As1 Cd2 Sb1 (P2$_1$/c)
functional: r2SCAN+rVV10
theoretical density: 6.68 g/cm^3
decomposition energy ΔE$_d$ (compound minus competing phases): 18 meV/atom
energy of cohesion: 2.23 eV atom⁻¹

Mg1 S1 (P4$_2$/mnm)
functional: r²SCAN
mean atomic volume: 23.5 A^3/atom
observed: Mg1 S1 (Fm-3m): volume 17.61 Å³/atom (diffraction)

Ag2MgGeTe4 (I-4), temperature: 900, bands: hse06, carriers: holes, doping: 19
functional: phonons at Γ and the response to a field (r2SCAN)
static dielectric constant ε$_s$ (AMSET input): 11.8
effective phonon energy for polar optical scattering: 21 meV

SrGe3Si4 (P-3m1)
functional: r²SCAN
theoretical density: 3.86 g/cm^3
energy of cohesion: 4.18 eV atom⁻¹
total DOS at the Fermi energy: 0.014 per eV per atom

B3 Be1 Hf2 (Fmmm)
functional: r²SCAN
mean atomic volume: 10.5 A^3/atom

B1 CsH
functional: r²SCAN
E$_f$: -0.26 eV atom⁻¹
observed: formation enthalpy -13 kcal/mol

Be2 C3 Hf2 (R$\bar{3}$m)
functional: r²SCAN
modulus of rigidity (G): 207 GPa
E: 477 GPa

In1 Te6 Y3 (Cmc2$_1$), (221) face
functional: r²SCAN
surface energy σ: 0.37 J/m²

Cd1 O6 Pt3 (Cmmm), temperature: 300
functional: Boltzmann equation in PET-MAD, on a structure that the potential relaxed and DFT didn't
average lattice thermal conductivity at 300 K from the Boltzmann transport equation with a machine-learned potential: 43.90 W/(m·K)
phonon thermal conductivity in the direction of highest conductivity at 300 K from Boltzmann transport calculations with an ML potential: 57.76 W/(m·K)
lowest directional lattice thermal conductivity at 300 K from the Boltzmann transport equation with a machine-learning interatomic potential: 33.82 W/(m·K)
MLIP-based Boltzmann-transport lattice thermal conductivity anisotropy (highest/lowest direction) at 300 K: 1.71
average isotopically pure lattice thermal conductivity at 300 K (BTE, machine-learning potential): 44.96 W/(m·K)
average phonon broadening relative to mode frequency at 300 K from the BTE with a machine-learning force field: 0.49 %

rhombohedral lanthanum orthochromite
functional: Boltzmann equation in r2SCAN+U
remark: without scattering by spins
r2SCAN+U Boltzmann-transport phonon thermal conductivity anisotropy factor (highest/lowest direction) at T = 600 K: 1.27
smallest principal value of the lattice thermal conductivity tensor at 600 K from the Boltzmann transport equation with r²SCAN+U: 1.96 W/(m·K)
r2SCAN+U direction-averaged lattice thermal conductivity κ$_L$ at 600 K: 2.10 W/(m·K)

Pd2InSn (Fm-3m), (111) surface
functional: r²SCAN
surface energy σ: 0.74 J/m²

Nb2MoSe (P4/nmm), spin-orbit: if heavy
functional: linear response in r2SCAN
r2SCAN electron-phonon coupling constant λ including any spin-orbit correction: 0.84